DFT results

TiTaSi2 (Pmc21), (0 1 0) slab, film 10.0 angstroms in thickness
functional: PBEsol
work function: 4.24 eV

NiCu5, (010) film, about 11 Å thick, with Ag for the outermost Cu
functional: PBEsol
work function: 4.57 eV

ruthenium monophosphide, film with its surfaces parallel to the (100) planes, around 8 Å in thickness
functional: PBE
work function: 4.90 eV

PbGe3 (P3m1), (11-20) slab, film 10.5 angstroms in thickness
functional: r²SCAN
work function: 4.52 eV

indium monoantimonide (Pmmn), (0 1 0) slab, film 12.2 angstroms in thickness
functional: optB86b-vdW
work function: 4.38 eV
observed: InSb (zinc blende, F-43m): work function 4.77 eV

graphite (carbon) (P63/mmc), two-dimensional (2D) nanosheet, 4-layer stack
functional: LDA
remark: doubtful
work function: 4.54 eV
observed: C (graphene, P63/mmc): work function 4.34 eV (monolayer, film)

PdCoMn2 (P4/mmm), (1 1 0) slab, film 8.3 angstroms in thickness
functional: vdW-DF2
work function: 4.48 eV

NiCoGeSi (P21/m), (0 1 0) slab, film 6.5 angstroms in thickness
functional: PBE
work function: 4.39 eV

Fe3Re (P63/mmc), (0001) slab, film 10.0 angstroms in thickness
functional: r²SCAN
remark: doubtful
work function: 5.20 eV

PbSi3C3Sn, neutral C vacancy (site 1 of 3) in a sheet, 32-atom cell
functional: PBE+D3
remark: doubtful
work function: 3.73 eV

NbHfC2, film with its surfaces parallel to the (11-20) planes, thickness ≈ 8 Å, indexed as {110} in the underlying cubic cell, V substituted for the outermost Nb
functional: PBEsol
work function: 3.91 eV

γ-molybdenum monocarbide, (11-20) slab, film 5.8 angstroms in thickness
functional: PBEsol
work function: 4.30 eV
observed: MoC (phase not stated): work function 3.8 eV